* CdMg₂S₂Se [Cmc2₁]: r2SCAN calculated band gap 2.95 eV
* Cs₂Sn₂PSb [P3m1]: HSE12 calculated band gap 0.76 eV
* VMnGa [I4mm], uniaxial strain ∥ [001]: +1.5%, transverse dimensions constant: HSE06 calculated band gap 0.00 eV
* CsB₂NbO₆ [R3̄m]: AM05 calculated band gap 2.17 eV
* Li₃LaBi₂ [P3̄m1]: r2SCAN calculated band gap 0.42 eV
* CaMgTe2 [R-3m], -3.6% biaxial strain in the (0001) plane, other dimensions held: PBEsol+D3(BJ) calculated band gap 1.52 eV
* Cu2HgSnS4 [I-42m], -2% uniaxial strain along [110]: HISS calculated band gap 1.44 eV; vs experiment: unstrained Cu2HgSnS4 (I-42m): band gap 0.83 eV (powder, UV/Vis/NIR diffuse reflectance)
* rhombohedral potassium niobate [R3m], uniaxial strain ∥ [11̄00]: +1.5%: HSEsol calculated band gap 3.32 eV
* Ca₂BN₂Cl [R3̄m]: PBE0 calculated band gap 4.93 eV; vs experiment: Ca2BN2Cl (Pnma): band gap 3.99 eV (powder, diffuse reflectance)
* TaNbPt2Pd8 [C2/m]: HSEsol+SOC calculated band gap 0.00 eV
* Ga₃AlP₂As₂ [Fmm2]: DD-RSH-CAM calculated band gap 2.03 eV
* SbScSe₂Te [Cm]: rVV10 calculated band gap 0.57 eV
* rhombohedral aluminum carbide [R3̄m], biaxial ε_∥ = -0.75%, (112̄0) plane: HSE06 calculated band gap 2.07 eV; vs experiment: unstrained Al4C3 (R-3m): band gap 2.3 eV (single crystal, optical absorption)
* Zn₃SbI₃ [Pm]: HSE06 calculated band gap 1.88 eV
* Cu2SnSb2 [R-3m]: HLE17 calculated band gap 0.00 eV
* titanium disulfide [R3m], in the unit cell of TiSe₂: r²SCAN+D3(BJ) calculated band gap 0.20 eV; vs experiment: unstrained TiS2 (1T, P-3m1): band gap 0.17 eV
* Zn3Ga2 [P-3m1]: MS-B86bl calculated band gap 0.00 eV
* MgCd₃F₈ [Immm]: HSE06 calculated band gap 5.53 eV
* SnAu₂InSb₂ [P4̄m2]: TPSS calculated band gap 0.00 eV
* InSnBi [F4̄3m], in the unit cell of AgSnBi: HSE06 calculated band gap 0.00 eV
* ZrNb₃CN₃ [Amm2]: LDA calculated band gap 0.00 eV
* Sc2Rh6B [Fm-3m]: HISS calculated band gap 0.00 eV
* SrSn2S3 [P-3m1], on the lattice of CaSn2S3: HSE06 calculated band gap 0.82 eV
* K₂CdSnO₄ [I4̄]: r2SCAN calculated band gap 2.19 eV
* PtNiSi [P3m1], uniaxial strain ∥ [11̄00]: +3.6%, transverse dimensions constant: HSEsol calculated band gap 0.00 eV; vs experiment: unstrained PtNiSi (P-62m): band gap 0 eV (metallic, no gap)
* Cs₃Rb₃Au₄I₂ [C2/m]: DD-r²SCANH calculated band gap 4.36 eV
* Zn2Ni3Si [R-3m]: LDA (VWN)+SOC calculated band gap 0.00 eV
* TaW₂Nb [F4̄3m]: LAK calculated band gap 0.00 eV
* MgHg2Zn4O7 [R3m]: HSE03 calculated band gap 0.45 eV
* NbAl₇ [Fm3̄m]: WC calculated band gap 0.00 eV
* Cs₂RbAsF₆ [Fm3̄m]: r2SCAN calculated band gap 4.90 eV
* MgNi₂Zn₃ [P6/mmm]: HSE06 calculated band gap 0.00 eV